C5H4O2N2 (P21): theory against experiment

Volume
- calculated, r2SCAN+rVV10: 9.33 Å³/atom
- measured: 10.17 Å³/atom (294 K, diffraction)